First-principles data

V3GaC (vanadium gallium carbide) [Cmcm, #63] by PET-MAD-S 1.6 (machine-learned potential) (remark: without LO-TO splitting) -> highest phonon wavenumber at q = 0 (without LO–TO splitting) 694 cm-1
Ti2MnIr2PdAl2 [P-4m2] by r²SCAN -> lattice constant a 4.248 Å, length of lattice vector c 6.165 Å, ρ 10.38 g/cc, mean distance to the closest neighbouring atom 2.598 Å, shortest Al nearest-neighbour distance 2.604 Å, longest Al bond length in the first coordination shell 3.209 Å
Ag2Li2TiS4 [Aem2] by MS-B86bl -> theoretical band-gap energy 1.76 eV
CaAgZnSi2 [I-4m2] by r²SCAN -> lattice constant a 4.190 Å, length of lattice vector c 10.48 Å, ρ 4.865 g/cc, mean distance to the closest neighbouring atom 2.583 Å
Cu2CdGeTe4 [P1] by GGA-PBEsol -> theoretical band-gap energy 0.00 eV
C6H14N4O4S2 [P-1, #2] by rVV10 -> average volume per atom 10.0 Å3/atom [measured: volume = 10.85 Å³/atom (300 K, diffraction)]
LaGe4C4 [P-6m2, #187] by HSE -> theoretical band-gap energy 0.00 eV
InGaAlSe3 (indium gallium aluminum selenide) [Cm, #8] by r2SCAN+D3(BJ) -> reciprocal of the direction-averaged inverse hole effective mass 1.371 m0
Rb3VSeTe3 [R3m, #160] by LDA -> average volume per atom 36.1 Å3/atom
MnCu5As [P4/mmm] by GGA-PBEsol -> density of electronic states g(E) within roughly 0.2 eV on either side of the Fermi level 0.556 states/eV per atom, spin polarisation near the Fermi level -27.84 %, maximum site-projected spin moment 3.593 μB
W2CoNi2Si4 (tungsten cobalt nickel silicide) [P3m1, #156] by vdW-DF-cx -> theoretical band-gap energy 0.00 eV
WTi2Ge3 (tungsten titanium germanide) [Amm2, #38] by r2SCAN+rVV10 -> density of electronic states g(E) within roughly 0.2 eV on either side of the Fermi level 0.461 states/eV per atom